First-principles data

Q: What does r²SCAN+rVV10 give for NbSbBr (space group P3m1, no. 156) (+1% equibiaxial strain in (0001), other strain components zero)?
A: The density of states within about 0.2 eV of the Fermi level is 0.708 states/eV per atom and the mean Fermi velocity is 3.515 10⁵ m/s.

Task: estimate the PBEsol result for an ultrathin sheet of VAsBr.
Answer: density of states within about 0.2 eV of the Fermi level 0.980 states/eV per atom, spin polarisation near the Fermi level 99.39 % and largest spin moment on one atom 0.960 μB

Task: estimate the PW91 result for Mn₂AlB₂ MAB phase (space group Cmmm, no. 65).
Answer: density of states within about 0.2 eV of the Fermi level 0.568 states/eV per atom, spin polarisation near the Fermi level 19.21 % and largest spin moment on one atom 0.298 μB
Experiment gives Mn2AlB2 (Cmmm) an ordered moment of 0.71 μB (for Mn, at 1.6 K, by neutron diffraction).

Task: estimate the r2SCAN result for half-Heusler MnPtSn.
Answer: density of states within about 0.2 eV of the Fermi level 0.550 states/eV per atom, mean Fermi velocity 6.767 10⁵ m/s, spin polarisation near the Fermi level -22.76 % and largest spin moment on one atom 4.079 μB
As measured, it has an ordered moment of 3.52 μB (cubic half-Heusler, for Mn, 2 K, powder neutron diffraction).

Task: estimate the RPBE result for the W-Ru compound WRu (space group P4/mmm, no. 123).
Answer: density of states within about 0.2 eV of the Fermi level 1.035 states/eV per atom and mean Fermi velocity 5.680 10⁵ m/s

Task: estimate the r2SCAN result for barium nickel phosphide (BaNi₂P₂) (space group I4/mmm, no. 139) ((001) biaxial strain, ε = +1%).
Answer: density of states within about 0.2 eV of the Fermi level 0.684 states/eV per atom

Q: What does r²SCAN+rVV10 give for TiMoSe3Te (space group P3m1) (on the lattice of WMoSe3Te)?
A: The density of states within about 0.2 eV of the Fermi level is 0.343 states/eV per atom.

Q: What does PBE give for the Zr-Au compound ZrAu₂ (space group I4/mmm, no. 139)?
A: The density of states within about 0.2 eV of the Fermi level is 0.586 states/eV per atom and the mean Fermi velocity is 2.453 10⁵ m/s.

Q: What does revPBE give for PtPdGeSi (space group Pmn2₁, no. 31)?
A: The density of states within about 0.2 eV of the Fermi level is 0.230 states/eV per atom.

Q: What does LDA give for gallium carbide (Ga₄C) (space group P4̄3m, no. 215)?
A: The density of states within about 0.2 eV of the Fermi level is 0.334 states/eV per atom.

Task: estimate the optB86b-vdW result for zirconium vanadium silicide (ZrV₃Si₄) (space group Pm, no. 6) (in the unit cell of ZrTi₃Si₄).
Answer: density of states within about 0.2 eV of the Fermi level 0.889 states/eV per atom

Task: estimate the WC result for the Au-Cu-Sn-Bi compound AuCuSnBi (space group P3m1, no. 156).
Answer: density of states within about 0.2 eV of the Fermi level 0.436 states/eV per atom

Q: What does r2SCAN give for the Pt-Sn compound PtSn₄ (space group Ccce, no. 68)?
A: The density of states within about 0.2 eV of the Fermi level is 0.307 states/eV per atom.

Q: What does LDA+SOC give for an ultrathin sheet of molybdenum rhenium sulfide (MoReS₄) (in-plane strain: -1.6%, biaxial) (remark: doubtful: the average over energy may be far from the value at the Fermi level itself, and can even change the other way)?
A: The density of states within about 0.2 eV of the Fermi level is 0.483 states/eV per atom.

Task: estimate the r2SCAN result for cubic perovskite SrNbO₃ (space group Pm3̄m, no. 221).
Answer: density of states within about 0.2 eV of the Fermi level 0.235 states/eV per atom

Task: estimate the PBEsol result for tantalum tungsten molybdenum carbide (TaW₂MoC₄) (space group Amm2, no. 38).
Answer: density of states within about 0.2 eV of the Fermi level 0.370 states/eV per atom

Task: estimate the PBE result for cesium lithium indium iodide (Cs₂LiInI₆) (space group P4/mmm, no. 123) (under 0.5 GPa pressure) (remark: doubtful).
Answer: density of states within about 0.2 eV of the Fermi level 0.234 states/eV per atom

Task: estimate the PBEsol result for WC-type NbN (space group P-6m2).
Answer: density of states within about 0.2 eV of the Fermi level 0.118 states/eV per atom, shear modulus (Hill average) 228.6 GPa, Young's modulus (Hill average) 560.5 GPa, elastic constant C11 608.0 GPa, elastic constant C12 223.5 GPa and elastic constant C13 149.5 GPa
When NbN (hexagonal epsilon, P63/mmc) is measured, the shear modulus is 201 GPa (ceramic, 300 K, ultrasonic measurements). When NbN (ε, hexagonal, P63/mmc) is measured, the Young's modulus is 480 GPa.

Q: What does PBE give for ZrTi3N4 (space group C2/m) (+1% biaxial strain in the (010) plane)?
A: The density of states within about 0.2 eV of the Fermi level is 0.430 states/eV per atom, the energy relative to the unstrained cell is 3.084 meV/atom and the mean in-plane stress, positive in tension is 4.944 GPa.

Q: What does PBE give for TlHF₂ (space group P4/mmm, no. 123)?
A: The density of states within about 0.2 eV of the Fermi level is 0.090 states/eV per atom.

Task: estimate the WC result for scandium iron carbide (Sc₃FeC₄) (space group Immm, no. 71).
Answer: density of states within about 0.2 eV of the Fermi level 0.372 states/eV per atom, spin polarisation near the Fermi level -4.20 % and largest spin moment on one atom 0.617 μB

Q: What does PBEsol give for MgBe4Au3 (space group R3)?
A: The density of states within about 0.2 eV of the Fermi level is 0.193 states/eV per atom.

Q: What does PBE+SOC give for bcc Cs ((111) biaxial strain, ε = -1.5%)?
A: The density of states within about 0.2 eV of the Fermi level is 0.926 states/eV per atom, the mean Fermi velocity is 6.706 10⁵ m/s, the energy relative to the unstrained cell is 1.270 meV/atom and the mean in-plane stress, positive in tension is -0.200 GPa.

Q: What does WC give for the In-Ga-Bi compound InGa₂Bi₃ (space group I4̄m2, no. 119) ((001) biaxial strain, ε = +3%)?
A: The density of states within about 0.2 eV of the Fermi level is 0.164 states/eV per atom.